| Formula | Symmetry | measured | Method | ΔHf [eV per atom] |
|---|---|---|---|---|
| MgTi₂O₂(PO₄)₂ | P2₁/c | - | r2SCAN+U | -3.0 |
| Sc3Se4 | R-3m | - | r²SCAN | -1.9 |
| ordered SnTe₀.₂₅S₀.₇₅ | P-1 | - | r2SCAN+rVV10 | -0.4 |
| potassium metaborate | R-3c | formation enthalpy -994.96 kJ/mol (298 K) | r2SCAN+rVV10 | -2.5 |
| Mg₂HgZn₂Se₅ | I-4m2 | - | r²SCAN | -1.0 |
| IST | P-3m1 | - | r2SCAN+rVV10 | -0.3 |
| Ge₂Te₃ | C2 | - | vdW-DF-cx | 0.0 |
| NaTlNiF6 | P-31c | - | HSE06 | -2.3 |
| AgZn₂AlSe₄ | I-4 | - | r2SCAN+rVV10 | -0.7 |
| Nb₄Pd₅ | I4/mmm | - | r²SCAN | -0.3 |
| Cd₃AsI₂Cl | Pm | - | r2SCAN+rVV10 | -0.6 |
| LaSbTe | P4/nmm | - | r2SCAN+rVV10 | -1.5 |
| CdZn3Se4 | P-43m | - | r²SCAN | -0.8 |
| cesium tetraiodozincate | Pnma | - | r²SCAN | -1.4 |
| La4CoIn | F-43m | - | r2SCAN+rVV10 | -0.2 |
| germanium disulfide | I-42d | GeS2 (P21/c): formation enthalpy -125 kJ/mol (at 298 K, by fluorine bomb calorimetry) | r²SCAN | -0.4 |